Calculated properties

| Compound | Space group | Case | measured | Theory | Remark | Result |
|---|---|---|---|---|---|---|
| A15 Zr3Au | Pm-3n | - | - | PET-OMAD-S (machine-learned potential) | - | shear modulus (VRH average) 60.49 GPa; Young's modulus (Voigt–Reuss–Hill average) 155.0 GPa; second-order elastic constant C11 221.4 GPa; second-order elastic constant C12 66.68 GPa; second-order elastic constant C44 51.26 GPa; Voigt-Reuss-Hill Poisson ratio ν_VRH 0.281 |
| cubic InP | F4̄3m | +0.75% equibiaxial strain in (001) | - | DFT (PBEsol) | - | strain energy per atom 0.757 meV atom⁻¹; average of the two in-plane principal stresses (tension taken as positive) 0.652 GPa |
| hexagonal close-packed Re | - | -3% equibiaxial strain in (101̄0) | - | EAM (force field) | - | strain energy per atom 55.79 meV atom⁻¹; average of the two in-plane principal stresses (tension taken as positive) -20.97 GPa |
| rock-salt CaSe | - | +2.4% equibiaxial strain in (001) | - | DFT (PBEsol) | - | longitudinal wave velocity of the polycrystalline aggregate 4.790 km/s; transverse acoustic velocity v_T in polycrystalline form 2.906 km/s; Debye temperature (elastic) 321.8 K |
| α-KHF2 | I4/mcm | at 4 GPa | KHF2 (I4/mcm) at ambient pressure: volume 13.68 Å³/atom (diffraction) | DFT-LDA | - | cell volume per atom 11 Å3/atom |
| HfSiSe | P4/nmm | constrained to the HfSiS lattice | - | DFT (r2SCAN) | - | N(E) within ~0.2 eV of E_F 0.110 states/eV per atom |
| Al₂MgS₄ | Fd3̄m | - | - | DFT (PBE) | - | formation enthalpy -1.3 eV atom⁻¹ |
| C40 CrSi2 | P6222 | - | bulk modulus 172 GPa (single crystal) | DFT (PBEsol) | - | bulk modulus B_0 211 GPa |
| MoTa | Cmmm | - | - | DFT (PBE) | - | cell volume per atom 17 Å3/atom |
| VWN₂ | P6̄m2 | - | - | DFT (PBEsol) | without LO-TO splitting | top zone-centre optical mode 638 cm-1 |
| Hg4Te3S | P-43m | - | - | DFT-LDA | - | shear modulus (VRH average) 11.53 GPa; Young's modulus (Voigt–Reuss–Hill average) 32.13 GPa; highest Γ-point phonon frequency of the simulation cell 231.6 cm-1; mixing enthalpy with respect to F4̄3m HgTe and F4̄3m HgS 23.29 meV atom⁻¹; Voigt-Reuss-Hill Poisson ratio ν_VRH 0.393; longitudinal wave velocity of the polycrystalline aggregate 2.856 km/s |
| GaSc₂YN₄ | Cmmm | - | - | DFT (r2SCAN) | - | formation enthalpy -1.6 eV atom⁻¹ |
| LiPd₂Hf | Fm3̄m | - | - | PET-OMAD-S (machine-learned potential) | - | shear modulus (VRH average) 17.75 GPa; Young's modulus (Voigt–Reuss–Hill average) 50.86 GPa; second-order elastic constant C11 133.1 GPa; second-order elastic constant C12 122.6 GPa; second-order elastic constant C44 37.56 GPa; Voigt-Reuss-Hill Poisson ratio ν_VRH 0.433 |
| rock-salt BaS | Fm3̄m | +0.75% equibiaxial strain in (111) | unstrained BaS (Fm-3m): band gap 3.78 eV | PBE0 | - | calculated E_gap 3.9 eV |
| BeSO4 | I-4 | -2.4% biaxial strain in the (001) plane | - | DFT-LDA | - | strain energy per atom 2.593 meV atom⁻¹; average of the two in-plane principal stresses (tension taken as positive) -1.093 GPa |
| hexagonal MoP | - | ε_[0001] = +1.6%, uniaxial | - | PET-OMAD-S (machine-learned potential) | - | strain energy per atom 3.017 meV atom⁻¹; axial stress under uniaxial loading (tensile positive) 4.318 GPa |
| Zn₂CdSb₂ | P3̄m1 | - | - | PET-OMAD-S (machine-learned potential) | - | cell volume per atom 23 Å3/atom |
| AuCs | Pm3̄m | pressurized to 3 GPa | AuCs (Pm-3m) at ambient pressure: volume 38.71 Å³/atom (diffraction) | LDA+SOC | - | cell volume per atom 30 Å3/atom |
| tetragonal TiPbO₃ | - | - | formation enthalpy -1198.7 kJ/mol, or -2.4847 eV/atom (macedonite, 298.15 K) | DFT-LDA | doubtful: it includes the strain energy of another functional's geometry | formation enthalpy -2.6 eV atom⁻¹ |
| Ga₂InP₂As | P3m1 | - | - | DFT (r2SCAN) | - | m_h* (harmonic average over directions) 0.170 m₀ |
| beta-Li₃Sb | - | +0.8% equibiaxial strain in (001) | - | PBEsol+D3(BJ) | - | electron effective mass 0.36 m₀ |
| InSb | F4̄3m | constrained to the GaSb lattice | unstrained InSb (sphalerite, F-43m): band gap 0.17 eV (300 K, direct) | r2SCANh | - | calculated E_gap 1.6 eV |
| fcc Li | - | - | Li (Im-3m): resistivity 8.55 μΩ cm (273 K, conductivity) | DFT (r2SCAN) | - | intrinsic resistivity at 300 K 9 μΩ·cm |
| CaAl2Se4 | I-4 | - | - | DFT (PBEsol) | - | shear modulus (VRH average) 15.61 GPa; Young's modulus (Voigt–Reuss–Hill average) 39.70 GPa; second-order elastic constant C11 74.68 GPa; second-order elastic constant C12 17.05 GPa; second-order elastic constant C13 20.92 GPa |